DFT results

compound & space group & case & theory & remark & result & expt. \\
\hline
CsI3 & Pnma & (010) surface, 13.6 Å film & LDA & - & calculated E$_{g}$ (direct) 1.785 eV & bulk CsI3 (Pnma): band gap = 1.79 eV (single crystal) \\
ordered Sc$_{0.5}$In$_{0.5}$N(010) slab & C2/m, monoclinic & 8.1 Å slab & MACE-MPA-0 (machine-learned potential) & - & surface energy γ 1.90 J/m2 & - \\
C11b FeAl$_{2}$(100) slab & - & 8.9 Å slab & LDA & doubtful & surface energy γ 2.94 J/m2 & - \\
CsCl-type MgPd(110) slab & - & 11.3 Å slab & GGA-PBEsol & - & workfunction 3.84 eV & - \\
InGaSeTe & P-6m2, hexagonal & Sn substituting for Ga, biaxially strained by -0.5% in the ordered crystal's own (0001) plane, 1 out of 8 & r2SCAN+D3(BJ) & doubtful: it includes the strain energy of another functional's geometry & substitution energy 1.23 eV & - \\
ordered NiGe$_{0.5}$Si$_{0.5}$(110) slab & Pmm2, orthorhombic & 11.4 Å slab & GGA-PBE & - & workfunction 4.65 eV & - \\
VSSe & P6$_{3}$mc, hexagonal & sheet, layer count 3 & LDA & - & DOS near E$_{F}$ (about ±0.2 eV) 0.806 states/eV per atom & - \\
FeNi$_{6}$(100) slab & C2/m, monoclinic & 8.2 Å slab & GGA-PBE & - & magnetic moment 0.97 Bohr magnetons per atom & - \\
Ta$_{2}$WMoSi$_{8}$ & Cmm2, orthorhombic & Nb substituting for Ta (site 1 of 2), 16.7% Nb-doped & GGA-PBEsol & - & DOS near E$_{F}$ (about ±0.4 eV) 0.244 states/eV per atom & - \\
ordered Al$_{0.75}$In$_{0.25}$N & P-43m, cubic & - & SCAN & - & calculated largest spacing between adjacent energy levels near the Fermi level 2.843 eV; calculated E$_{gap}$ (HOMO-LUMO) 2.843 eV & - \\
Rb$_{4}$WSeO$_{6}$ & P3, trigonal & - & LDA & - & crystallographic density D$_{x}$ 4.544 g cm⁻³; avg. NN distance r$_{NN}$ 2.099 Å; lattice constant a 6.319 Å; lattice parameter c 7.403 Å; average distance from Rb to its 6 nearest neighbors 2.917 Å & - \\
ordered YTe$_{0.5}$Se$_{0.5}$ & R-3m, rhombohedral & neutral vacant Se site, pure-element reservoirs, 28-atom supercell & MACE-MPA-0 (machine-learned potential) & - & formation enthalpy 3.84 eV & - \\
rutile MgF2 & P42/mnm & (001) surface, 4.6 Å film & PET-MAD-S 1.6 (machine-learned potential) & - & surface energy γ 1.27 J/m2 & - \\
CsBa3 & Fm-3m & - & PET-OMat-S (machine-learned potential) & - & volume 72.1 Å^3/atom & - \\
Hf$_{3}$SnS$_{8}$ & P-3m1, trigonal & - & LDA & doubtful: it includes the strain energy of another functional's geometry & mixing energy relative to HfS$_{2}$ and SnS$_{2}$ in the P-3m1 structure 51.83 meV/atom & - \\
Bi$_{2}$Se$_{3}$ & Pnma, orthorhombic & Cr substituting for Bi (site 1 of 2), 6.25% Cr-doped & LDA & - & total spin magnetic moment of the cell 3 μB; maximum spin magnetic moment on a single atom 2.982 μB & - \\
GeSi$_{2}$O$_{6}$ & C2, monoclinic & B substituting for Si, 12.5% B-doped & GGA-PBEsol & - & lattice constant a 8.623 Å; unit-cell edge length b 4.843 Å; lattice parameter c 5.437 Å; mean dopant–neighbour distance over the 4 closest atoms 1.468 Å; lattice volume change on a per-atom basis -3.196 % & - \\
GaSb & - & - & PET-MAD-S 1.6 (machine-learned potential) & - & isotropic aggregate V$_{P}$ 3.976 km/s; transverse acoustic velocity v$_{T}$ in polycrystalline form 2.284 km/s; θ$_{D}$ from the mean sound velocity 246.1 K & longitudinal speed of sound = 4.26 km/s (298 K), transverse speed of sound = 2.52 km/s, Debye temperature = 269 K (cubic, 300 K) \\
CaFI(11-20) slab & P6$_{3}$/mmc, hexagonal & 11.0 Å slab & LDA & - & VBM depth below vacuum 5.68 eV & - \\
BN & P-6m2 & - & LDA & - & volume 8.7 Å^3/atom & BN (F-43m): volume = 5.91 Å³/atom (diffraction) \\
Zr$_{2}$Sn$_{2}$Se$_{5}$S$_{3}$ & - & sheet & GGA-PBEsol & - & mixing energy relative to isostructural ZrSnS$_{4}$ and ZrSnSe$_{4}$ sheets -2.972 meV/atom & - \\
AlB$_{2}$(11-20) slab & P6/mmm, hexagonal & 6.0 Å slab & GGA-PBEsol & - & DOS near E$_{F}$ (about ±0.2 eV) 0.232 states/eV per atom & - \\
GaP & R-3m, rhombohedral & Ge substituting for Ga, 1 out of 26 & r2SCAN+D3(BJ) & doubtful & substitution energy 1.30 eV & - \\
TiMo$_{2}$ & Fmmm, orthorhombic & - & LDA & doubtful: it includes the strain energy of another functional's geometry & E$_{f}$ -0.09 eV/atom & - \\